Fe3Pt6NiAg2 (C2/m, monoclinic) | MACE-MPA-0 (machine-learned potential) | G_VRH: 74.52 GPa | Hill Young's modulus E_H: 198.4 GPa | highest Gamma-point phonon wavenumber of the calculated cell: 213.3 cm⁻¹ | ΔE_mix vs. P4/mmm FePt2Ni and P4/mmm FePt2Ag: 9.669 meV per atom | ν (Hill average): 0.331 | isotropic aggregate V_P: 4.427 km s⁻¹
altaite (PbTe) | DFT-PBE | G_VRH: 24.08 GPa | Hill Young's modulus E_H: 59.75 GPa | C11: 104.6 GPa | C12: 5.31 GPa | C44: 14.15 GPa | ν (Hill average): 0.241 [experiment: shear modulus = 22.6 GPa, Young's modulus = 54.1 GPa (rock salt, ultrasonic sound velocity), C11 = 108 GPa (NaCl structure, single crystal, 298 K, ultrasonic), C12 = 7 GPa (single crystal, 300 K), C44 = 13.43 GPa (single crystal, 303.2 K), Poisson's ratio = 0.26]